DFT results

EAM (force field) predicts that Ni2PtPd (space group Pmmm) has an average volume per atom of 12.8 Å³ per atom. PBE predicts that 10H-ZnS (space group P63mc) (+1.5% biaxial strain in the (10-10) plane) has a lattice parameter c of 31.93 Å, a crystal density of 3.934 g/cm^3, a mean nearest-neighbour (NN) spacing of 2.363 Å, a shortest Zn nearest-neighbour distance of 2.362 Å, a d_max from Zn to its first coordination shell of 2.384 Å and a perpendicular strain ε_⊥ along the (10-10) normal of -1.157 %. Experimentally, unstrained ZnS (hexagonal, P63mc) has a density of 3980 kg/m³ (298 K). Experimentally, unstrained ZnS (wurtzite 10H, P63mc) has a = 3.824, c = 31.2 Å. PBEsol predicts that InGa3Al2N6 (space group Cm) (biaxially strained by +1% in the (001) plane) has a strain energy per atom of 2.721 meV/atom and a mean in-plane stress σ_∥ (positive = tensile) of 3.815 GPa. PET-OMat-S (machine-learned potential) predicts that PbMg3S2Se2 (space group Cmmm) (remark: without LO-TO splitting) has an ω_max(Γ) of 278 1/cm. PBE gives BaSrCa2Ti4O12 (space group I4/mmm) (+3% biaxial strain in the (001) plane) (remark: doubtful) an orientationally averaged effective hole mass (harmonic average) of 1.260 m0 and a strain energy per atom of 21.76 meV/atom. HSE06@PBE predicts that In2SbCl (space group Pmn21) (+2% uniaxial strain along [010]) has a theoretical direct band gap of 0.812 eV. PET-OMAD-S (machine-learned potential) gives ordered Ge0.75Si0.25 (space group R3m) (remark: without LO-TO splitting) an ω_max(Γ) of 387 1/cm. PET-OMAD-S (machine-learned potential) gives In2GaAlN4 (space group Cm) an average volume per atom of 13.1 Å³ per atom. PBE predicts that orthorhombic tungsten monophosphide (under uniaxial strain of +1% in the [100] direction, other dimensions fixed) has a density of states within about 0.2 eV of the Fermi energy of 0.433 states/eV per atom, a strain energy per atom of 1.500 meV/atom and an applied uniaxial stress (σ > 0 for tension) of 3.170 GPa. PBEsol gives TiW3Al2C2 (space group P-6m2) a crystal density of 10.70 g/cm^3, a mean nearest-neighbour (NN) spacing of 2.272 Å, a unit-cell parameter a of 2.988 Å and a lattice parameter c of 27.18 Å. PBEsol predicts that germanium oxide (GeO2) (space group P43212) has a theoretical direct band gap of 3.379 eV. Measurements on GeO2 (rutile, P42/mnm) find a band gap of 4.6 eV (single crystal, spectroscopic ellipsometry). PBE+D3(BJ) predicts that As8Se9 (space group R-3m) (in the unit cell of As8Te9) has a mean nearest-neighbour (NN) spacing of 2.722 Å and a first-shell ⟨d⟩ at the Se site of 2.852 Å. LDA predicts that TiZr2N3 (space group P-3m1) has a theoretical energy band gap of 0.00 eV. GFN1-xTB (tight binding) gives ordered Ge0.25Si0.75 (space group R3m) (+1.2% uniaxial strain parallel to [0001]) (remark: doubtful: the gap is so narrow that the bands may be inverted) an orientationally averaged effective hole mass (harmonic average) of 0.288 m0. PBE gives niobium subcarbide (Nb2C) (space group P-3m1) (biaxially strained by +1.6% in the (0001) plane) an average volume per atom of 14.5 Å³ per atom. LDA gives ordered HgSe0.5S0.5 (space group P-4m2) (biaxially strained by -3.6% in the (100) plane) a strain energy per atom of 17.68 meV/atom and a mean in-plane stress σ_∥ (positive = tensile) of -2.941 GPa. PBE+D3 gives Si2CGe (space group P-4m2) a theoretical energy band gap of 0.00 eV. LDA predicts that Pb2TiSnO6 (space group Pmm2) ([100], [001] shear strain component = +3.38%) has a theoretical energy band gap of 1.99 eV. PBE gives ZrSnTe4 (space group P-4m2) a crystal density of 6.193 g/cm^3, a mean nearest-neighbour (NN) spacing of 2.953 Å, a unit-cell parameter a of 5.007 Å, a lattice parameter c of 7.704 Å and a ⟨d⟩ from the Te site to its 2 NNs of 2.953 Å. PBEsol gives LiCSe2 (space group P21/c) a first-shell ⟨d⟩ at the Se site of 1.921 Å. PBE gives an atomically thin sheet of AuGaSSe (remark: doubtful) a WF of 4.68 eV. r²SCAN+rVV10 predicts that WTiSe2Te2 (space group P-6m2) has a density of states within about 0.2 eV of the Fermi energy of 0.484 states/eV per atom. PET-OMAD-S (machine-learned potential) gives TiSi3C4 (space group P3m1) a frequency of the lowest Γ-point optical mode (negative values denote imaginary frequencies) of 123.8 1/cm. HSE06 gives tungsten disulphide (WS2) (space group P63/mmc) (biaxially strained by +1.2% in the (0001) plane) a theoretical energy band gap of 1.36 eV. As measured, WS2 (P63/mmc) has a band gap of 1.3 eV (single crystal, p-type).